MgBaSe2 [Cmcm]
functional: HSE06
heat of formation: -1.83 eV per atom

Zn6S2Se3Te [P3m1]
functional: LDA
remark: doubtful: it includes the strain energy of another functional's geometry
heat of formation: -0.68 eV per atom

CaBa3S4 [P4/mmm]
functional: r2SCAN
heat of formation: -2.39 eV per atom

InSbTe4 [C2/m]
functional: LDA
remark: doubtful: it includes the strain energy of another functional's geometry
heat of formation: -0.11 eV per atom

CaKBN2 [I-4m2]
functional: r2SCAN
heat of formation: -0.87 eV per atom

Be2Cd2ZnHgS6 [Cm]
functional: PBEsol
heat of formation: -0.64 eV per atom

NiBa [P63/mmc]
functional: HSE06
heat of formation: 0.07 eV per atom

SrPd2P2 [P4/mmm]
functional: PBEsol
heat of formation: -0.88 eV per atom

AlIrNb6 [Pm-3]
functional: MS-B86bl
heat of formation: -0.35 eV per atom

Mo2TiS4Se2 [P-3m1]
functional: LDA
remark: doubtful: it includes the strain energy of another functional's geometry
heat of formation: -0.88 eV per atom

RuHfTe [F-43m]
functional: r2SCAN
heat of formation: -0.73 eV per atom

AlGa4N4Sb [Imm2]
functional: r²SCAN+SOC
remark: doubtful: it includes the strain energy of another functional's geometry
heat of formation: -0.36 eV per atom

Ga2InMn2 [Cmmm]
functional: AM05
remark: not the ground state; doubtful: it includes the strain energy of another functional's geometry
heat of formation: 0.12 eV per atom

Al5RuTi2 [Cmmm]
functional: PBEsol
heat of formation: -0.47 eV per atom

Ca2RbCl5 [Immm]
functional: LDA
remark: doubtful: it includes the strain energy of another functional's geometry
heat of formation: -2.50 eV per atom

AlGa3N2P2 [P3m1]
functional: LDA
remark: doubtful: it includes the strain energy of another functional's geometry
heat of formation: -0.38 eV per atom

Ca2RuGaN [P4/mmm]
functional: RPA@r²SCAN
heat of formation: -0.43 eV per atom

Al2GaBAs4 [P3m1]
functional: r²SCAN-L
heat of formation: -0.26 eV per atom

AgIn [Amm2]
functional: PBEsol+D3(BJ)
remark: doubtful: it includes the strain energy of another functional's geometry
heat of formation: 0.07 eV per atom

Ge2N2O [Cmc21]
functional: r²SCAN+D3(BJ)
remark: doubtful: it includes the strain energy of another functional's geometry
heat of formation: -0.69 eV per atom

BaCaCu4Si4 [Cmmm]
functional: rMS-RPBEl
heat of formation: -0.25 eV per atom

yttrium tantalate [Cmc21]
functional: r²SCAN+rVV10
remark: doubtful: it includes the strain energy of another functional's geometry
heat of formation: -3.52 eV per atom
experiment: YTaO4 (M' monoclinic, P2/c): formation enthalpy = -2067 kJ/mol (powder, 298 K, oxide melt solution calorimetry with literature oxide enthalpies)

ZnMgLi2K2Te4 [Cm]
functional: PET-OMat-S+D3(BJ) (machine-learned potential)
heat of formation: -0.92 eV per atom

ZnMg3KPAs2 [Pmm2]
functional: r2SCAN
heat of formation: -0.70 eV per atom

GaAlZn3CdAg2S8 [P1]
functional: SevenNet-l3i5 (machine-learned potential)
heat of formation: -0.70 eV per atom

SnHgCu2SSe3 [Cm]
functional: PET-MAD-S 1.6 (machine-learned potential)
heat of formation: -0.35 eV per atom

Sn2PbCdTe4 [P2/m]
functional: PET-OMAD-S (machine-learned potential)
heat of formation: -0.30 eV per atom

Ta2SrBa3O9 [P63/m]
functional: HSE06
heat of formation: -3.10 eV per atom

Sc2MgSe [R-3m]
functional: vdW-DF
heat of formation: -0.75 eV per atom

SnSc6Si2Te3 [C2/m]
functional: rev-vdW-DF2
remark: doubtful: it includes the strain energy of another functional's geometry
heat of formation: -0.95 eV per atom

TiPbF6 [Fm-3m]
functional: r2SCAN
heat of formation: -3.27 eV per atom

BeKAs [P-6m2]
functional: PBEsol
heat of formation: -0.39 eV per atom